DFT results

FeMoV2 in #123, Va_V⁰, 32 atoms per supercell, pure elements as reference | PET-MAD-S 1.6 (machine-learned potential) | formation energy E_f 3.50 eV
Ga8N7P in #8, v_N⁰ (site 4 of 5), 32 atoms per supercell, pure elements as reference | optB86b-vdW (remark: doubtful: it includes the strain energy of another functional's geometry) | formation energy E_f 2.87 eV
InAlBSb3 in Imm2, (010) surface, 8.3 Å film | r2SCAN | vacuum work function 4.37 eV
AlGaPt2Sr2 in #72 | HSE06 (remark: doubtful: it includes the strain energy of another functional's geometry) | enthalpy of formation -0.90 eV atom⁻¹
Ti in P6/mmm, Ge substituting for Ti (14-fold site), 1 in 36 | r2SCAN | mean density of states in a window of roughly ±0.4 eV centred on E_F 1.008 states/eV per atom
Cu2PdY3(101) slab in #123, 9.8 Å thick | r²SCAN+SOC | mean density of states in a window of roughly ±0.2 eV centred on E_F 0.871 states/eV per atom
IrRuZrSc in #216 | r2SCAN | volume per atom 17.0 Å³ per atom
InRuSc(10-10) slab in #189, 17.5 Å thick | PBEsol | mean density of states in a window of roughly ±0.2 eV centred on E_F 0.692 states/eV per atom
InCrBF6 in P1, Cu substituting for Cr, 1 in 4 | r2SCAN | net magnetic moment of the simulation cell (spin only) 11 Bohr magnetons | maximum atom-resolved spin moment 3.158 Bohr magnetons
GaPdSc(11-20) slab in #187, 10.9 Å thick | HSEsol | calculated band gap 0.00 eV
In2Rb2As2O in #12 | MACE-MPA-0+D3(BJ) (machine-learned potential) | G_H 15.68 GPa | E_Hill 40.60 GPa | Voigt-Reuss-Hill Poisson ratio ν_VRH 0.294 | polycrystalline longitudinal sound velocity 3.262 km s⁻¹ | polycrystalline shear wave velocity 1.761 km s⁻¹ | Debye temperature (elastic) 196.1 K
Y4ZnC2Bi in #187, Zr_Y (site 2 of 2), 1 out of 16 | PBEsol | ΔE_sub -0.72 eV
BiAlSe in #11, 2D slab, 2 monolayers | GAM | EA 3.29 eV
KCrS2 in P-3m1, (11-20) surface, 7.2 Å film | PBEsol | specific surface energy 0.64 J m⁻²
AuTi2(001) slab in #139, 5.6 Å thick | r²SCAN+rVV10 | mean density of states in a window of roughly ±0.2 eV centred on E_F 2.449 states/eV per atom
Fe4ScSi2(001) slab in #136, 5.6 Å thick | HISS (remark: doubtful) | vacuum work function 4.44 eV
Mg4Sr(110) slab in #87, 5.1 Å thick | HSE06 (remark: doubtful: it includes the strain energy of another functional's geometry) | specific surface energy 0.61 J m⁻²
W2Se3Te, S_Se (site 1 of 3) in a sheet, 8.33% S doping | LDA (remark: doubtful) | IP 5.32 eV
Zn3BeSe4(100) slab in #121, 8.3 Å thick | HSEsol | EA 4.78 eV
BiGdO3 in #8, v_Gd⁰, calculated in a cell of 30 atoms | HSE06 | calculated width of the largest electronic gap close to E_F 1.402 eV | calculated HOMO-LUMO gap 1.111 eV | net magnetic moment of the simulation cell (spin only) 36 Bohr magnetons | maximum atom-resolved spin moment 6.925 Bohr magnetons; vs measured: undoped BiGdO3 (fluorite-type cubic, Fm-3m): band gap = 2.25 eV (powder, UV-Vis diffuse reflectance)
MgRuGa in Amm2, (100) surface, 14.7 Å film | mBEEF | vacuum work function 4.27 eV
Ni5Co4Fe4(100) slab in #87, 13.4 Å thick | PBEsol | net magnetization 1.61 μB per atom
CaAuAl in Pnma, neutral Au interstitial, 24-atom cell, from the pure elements | HSE06 (remark: doubtful: it includes the strain energy of another functional's geometry) | formation energy E_f 1.41 eV
Cd8S3Se3Te2 in #6, Se_S⁰ (site 2 of 2), calculated in a cell of 32 atoms | HSE06 | average displacement of first-nearest-neighbor atoms away from the defect site 0.087 Å | largest host-atom relaxation distance 0.095 Å